Computed values

[r2SCAN+D3(BJ)] C4H6N6O3 [C2/c, #15], at p = 3 GPa: volume = 8.2 Å³ per atom [measured: C4H6N6O3 (C2/c) at ambient pressure: volume 9.76 Å³/atom (100 K, diffraction)]
[PBEsol] MgS [P6_3mc, #186], initial symmetry P63mc: volume = 22.5 Å³ per atom [measured: MgS (Fm-3m): volume 17.61 Å³/atom (diffraction)]
[LDA] CV2 [P-3m1, #164], +2% (11-20) biaxial strain: volume = 10.7 Å³ per atom [measured: unstrained CV2 (Pbcn): volume 10.99 Å³/atom (diffraction)]
[revTPSS] PdFe3 [Immm, #71]: volume = 12.4 Å³ per atom [measured: PdFe3 (Pm-3m): volume 13.91 Å³/atom (diffraction)]
[PBEsol] ordered Mg0.6Hg0.4S [I-4m2, #119]: volume = 23.7 Å³ per atom
[PBEsol] La4Pd3Rh [P-1], +1% biaxial strain in the (001) plane: volume = 24.2 Å³ per atom
[PBEsol] AlCr3CoZnSe8 [R3m, #160] (remark: not the ground state): volume = 19.9 Å³ per atom
[PET-MAD-S 1.6 (machine-learned potential)] Pd9La2Sr [R-3m, #166], at p = 8 GPa: volume = 18.2 Å³ per atom
[PBEsol] Mg2CdZnS4 [P3m1], P3m1 order with 30% unlike pairs: volume = 22.2 Å³ per atom
[r2SCAN] Mo3Nb [P2_1/m, #11]: volume = 16.6 Å³ per atom
[r2SCAN] PdMoWV [P4/nmm, #129]: volume = 15.0 Å³ per atom
[HISS] SrCd3Au4 [P3m1]: volume = 23.1 Å³ per atom
[r2SCAN] InTi4O3 [P6_3/mmc, #194]: volume = 12.0 Å³ per atom
[PET-OMAD-S (machine-learned potential)] ordered Ba0.25Sr0.75ZrO3 [P-42m, #111], +1% (001) biaxial strain: volume = 14.1 Å³ per atom
[r2SCAN+D3(BJ)] Al6Te2Se3S [P3m1, #156]: volume = 26.3 Å³ per atom
[MACE-MPA-0 (machine-learned potential)] ordered Sr2Zn0.5Cd0.5Si2OS6 [P-4, #81], [100] axis strained uniaxially by +1%: volume = 23.6 Å³ per atom
[PBEsol] ordered Cd0.125Mg0.875S0.75Se0.25 [P3m1, #156]: volume = 23.7 Å³ per atom
[rev-vdW-DF2] WTaS2Te2 [P3m1, #156]: volume = 21.9 Å³ per atom
[SevenNet-l3i5 (machine-learned potential)] ordered Cu2ZnSi0.5Ge0.5S4 [Amm2, #38]: volume = 18.7 Å³ per atom
[r2SCAN] IrFe4Ti5 [P4/mmm, #123] (remark: doubtful): volume = 13.6 Å³ per atom
[SevenNet-l3i5+D3(BJ) (machine-learned potential)] SiSe2 [Ibam], +1.5% uniaxial strain along [100]: volume = 26.6 Å³ per atom [measured: unstrained SiSe2 (Ibam): volume 28.28 Å³/atom (diffraction)]
[CHGNet 0.3.0 (machine-learned potential)] VCuF6 [R-3, #148]: volume = 13.4 Å³ per atom
[r2SCAN+SOC] RhCdSi2 [P4/nmm, #129]: volume = 16.0 Å³ per atom
[rev-vdW-DF2] SnW2S8 [P-3m1]: volume = 26.4 Å³ per atom